compound & space group & system & functional & remark & result & lab value \\
\hline
Sc$_{5}$GaN$_{6}$ & C2/m & - & MACE-MPA-0 (machine-learned potential) & - & bulk modulus 197 GPa & - \\
Ba$_{2}$AuInO$_{4}$ & P4/mmm & neutral In$_\text{Au}$, supercell size: 32 atoms & HSE06 & - & calculated HOMO-LUMO gap 0.763 eV & - \\
BaSr$_{3}$Cu$_{4}$O$_{8}$ & Cm & - & MACE-MPA-0 (machine-learned potential) & - & enthalpy of formation -1.82 eV/atom & - \\
SrAlNbO$_{5}$ & C2/c & - & PBEsol & - & mean atomic volume 13.2 Å3/atom & - \\
WC-type niobium nitride & - & Sn$_\text{Nb}$, site fraction 1/18 & vdW-DF2 & - & density of states within about 0.4 eV of the Fermi energy 0.278 states/eV per atom & - \\
LiAlSe2 & Pna21 & neutral Al vacancy, 32-atom cell & HSE06 & - & calculated widest gap in the density of states around E$_{F}$ 1.413 eV; calculated HOMO-LUMO gap 0.993 eV; net magnetic moment of the simulation cell (spin only) 1 Bohr magnetons; largest on-site spin moment 0.289 Bohr magnetons & undoped LiAlSe2 (Pna21): band gap 3.6 eV (powder, optical band gap) \\
Rb$_{2}$PdP$_{2}$ & Cmcm & neutral P$_\text{i}$, pure-element reservoirs, 30-atom supercell & PBEsol & - & energy of formation 0.45 eV & - \\
EuMoO4 & I41/a & - & PET-OMat-S (machine-learned potential) & - & mean atomic volume 14.5 Å3/atom & - \\
PbZnSeTe & - & 2D sheet & HSE06 & doubtful & valence band maximum below the vacuum level 6.15 eV & - \\
IrInO$_{4}$ (110) surface & I4$_{1}$md & film thickness 9.3 Å & PBEsol & - & surface formation energy 1.22 J/m2 & - \\
cubic diamond (carbon) & - & (111)-oriented surface, d$_{slab}$ = 6.2 Å, hydrogen termination & HSE06 & - & valence band maximum below the vacuum level 4.36 eV & - \\
La$_{2}$Fe$_{2}$P$_{2}$N (110) surface & C2/m & film thickness 3.5 Å & HSE06 & - & density of states within about 0.2 eV of the Fermi energy 0.318 states/eV per atom & - \\